formula  symmetry  case  method  remark  result  measured
cubic Laves phase GdNi2  -  La at the Gd position, substituted fraction x = 1/8  HSE06  -  D(E) averaged from about 0.4 eV below to about 0.4 eV above E_F 0.439 states/eV per atom; spin polarization around the Fermi energy 38.74 %; M_tot per cell 48.74 μB; maximum atom-resolved spin moment 7.418 μB  -
Fe4 Sn6 Y1 (001) surface  No. 121  9.4 Å slab  BEEF-vdW  -  workfunction 4.55 eV  -
Ca1 Pt2 Y1 (110) surface  No. 123  7.3 Å slab  PBEsol  -  specific surface energy 1.09 J/m²  -
S1 Se1 Y1  No. 1  -  r²SCAN+D3(BJ)-ATM  -  volume per atom 24.5 Å³ per atom  -
N5 Ti2 V2 Zr1  No. 139  -  OFR2  -  D(E) averaged from about 0.2 eV below to about 0.2 eV above E_F 0.576 states/eV per atom  -
magnesium sesquicarbide (100) surface  No. 12  14.0 Å slab  HSE06  -  computed band gap E_g 1.54 eV  -
S2 Sb2 Te1  No. 166  2D sheet, 1 monolayer  HSE06+D3  -  electron affinity χ 4.69 eV  -
Mo3 S5 Te1  No. 8  2D sheet, 1 monolayer  HSE06+D3  doubtful  ionisation energy 5.64 eV  -
Co1 Ni1 Ti1 Zn1  No. 216  -  MVS  -  D(E) averaged from about 0.4 eV below to about 0.4 eV above E_F 0.732 states/eV per atom  -
Ag3 La4 Pd1  No. 25  neutral La monovacancy (next to 6 Ag and 1 Pd), 32-atom supercell, referenced to the pure elements  HSE06  doubtful: it includes the strain energy of another functional's geometry  E_form 2.06 eV  -
Sc5Bi  Cmmm  (010) surface, 13.9 Å film  HISS  -  workfunction 3.68 eV  -
beta-zirconium monosilicide  No. 63  Bi at the Si position, substituted fraction x = 1/12  PBEsol  -  D(E) averaged from about 0.4 eV below to about 0.4 eV above E_F 0.403 states/eV per atom  -
Ba1 Sr2 Zn1  -  (110) thin film, about 8 Å thick, orientation given in the ordered crystal's axes, with lanthanum in place of the outermost barium  N12  -  D(E) averaged from about 0.2 eV below to about 0.2 eV above E_F 1.351 states/eV per atom  -
Al1 Ga1 Se3  No. 12  -  MACE-MPA-0+D3(BJ) (machine-learned potential)  -  G_H 16.29 GPa; Young's modulus (Voigt–Reuss–Hill average) 40.85 GPa; ν (Hill average) 0.254  -
Al5 Ni2 Ti1 (100) surface  No. 139  9.8 Å slab  SG4  -  workfunction 4.45 eV  -
cadmium oxide (10-10) surface  No. 176  19.7 Å slab  TM  -  ionisation energy 5.04 eV  -
H1 I1 O1 Pb1  -  P at the O position in a sheet, P doping level: 25%  r²SCAN+rVV10  doubtful  workfunction 4.80 eV  -
cubic zinc sulphide  -  Co at the Zn position, Co doping level: 12.5%  DD-r²SCANH  -  M_tot per cell 3 μB; maximum atom-resolved spin moment 2.615 μB  -
Ag4 Cu1  No. 87  -  r²SCAN+SOC  doubtful: it includes the strain energy of another functional's geometry  E_form 0.07 eV atom⁻¹  -
Cu1 Ni4 Zr1  No. 216  Pd at the Ni position, substituted fraction x = 1/16  HSE06  -  D(E) averaged from about 0.4 eV below to about 0.4 eV above E_F 0.400 states/eV per atom  -
V4Fe5Ga  P4/mmm  (110) surface, 4.0 Å film  r²SCAN  doubtful  workfunction 4.48 eV  -
Mo4 V3 (100) surface  No. 139  6.1 Å slab  PBEsol  -  D(E) averaged from about 0.2 eV below to about 0.2 eV above E_F 1.222 states/eV per atom  -
Ir3 Ti2 Zr3  No. 193  -  WC  -  D(E) averaged from about 0.4 eV below to about 0.4 eV above E_F 1.002 states/eV per atom  -
N7 Sc4 Y3  No. 107  Zr at the Sc position (site 1 of 4), Zr doping level: 5%  r²SCAN  -  cell parameter a 3.324 Å; unit-cell parameter c 32.68 Å; average of the 6 shortest interatomic distances from the doping site 2.293 Å; per-atom volume change ΔV/V_0 -0.005 %  -
In2 N3 Ti5  No. 166  -  LDA  -  D(E) averaged from about 0.4 eV below to about 0.4 eV above E_F 0.529 states/eV per atom  -
zinc-blende gallium nitride  -  -  PBEsol+D3  -  volume per atom 11.7 Å³ per atom  GaN (P63mc): volume = 11.52 Å³/atom (diffraction)
Br2 Cl2 Pt1  No. 2  Te at the Br position, substituted fraction x = 1/14  HSE06+D3(BJ)  doubtful  computed widest DOS gap near the Fermi level E_F 1.420 eV  -
YHfZn2  P4/mmm  Li substituting for Zn, 1 in 16  HSE06  -  D(E) averaged from about 0.4 eV below to about 0.4 eV above E_F 0.517 states/eV per atom  -
ordered Ga0.5Al0.5BP2  No. 8  -  PET-OMat-S (machine-learned potential)  -  E_form -0.29 eV atom⁻¹  -
Hf4 Ni7 Pd1 Sn4  No. 215  -  HISS  -  D(E) averaged from about 0.4 eV below to about 0.4 eV above E_F 0.269 states/eV per atom; ΔH_mix relative to HfPd2Sn (Fm-3m) and HfNi2Sn (Fm-3m) 12.26 meV/atom  -
ordered HgSe0.4Te0.6  No. 44  -  MACE-MPA-0 (machine-learned potential)  -  incompressibility 37 GPa  -
La2ScTiO6  P21/c  (010) surface, 5.7 Å film  PBEsol+DMFT  -  largest paramagnetic-state d-shell local moment at long times 0.875 μB; largest instantaneous d-shell moment m_inst 1.349 μB  -